We ran BLYP on Fe2Pb (space group P63/mmc) and found that its calculated E_g is 0.00 eV.
We ran GGA-PBEsol on YGaN2 (space group P4/mmm) and found that its volumetric mass density is 6.231 g/cm^3, its mean NN distance is 2.304 Å, its a is 3.285 Å, its c-axis lattice parameter is 4.608 Å and its ⟨d_NN⟩ (Y site, 6-fold coordination) is 2.317 Å.
We ran rev-vdW-DF2 on SnCrMoSe6 (space group P3m1) and found that its electronic DOS in a window of about ±0.2 eV centered on the Fermi energy is 0.431 states/eV per atom, its spin polarisation in the vicinity of the Fermi level is 44.96 % and its maximum local spin moment is 2.592 μB.
When sodium scandium tetrafluoride (NaScF4) (space group R-3m) is calculated with SCAN, the V/N is 11.9 Å3/atom. Experimentally, NaScF4 (P31) has a volume of 12.50 Å³/atom (293 K, diffraction).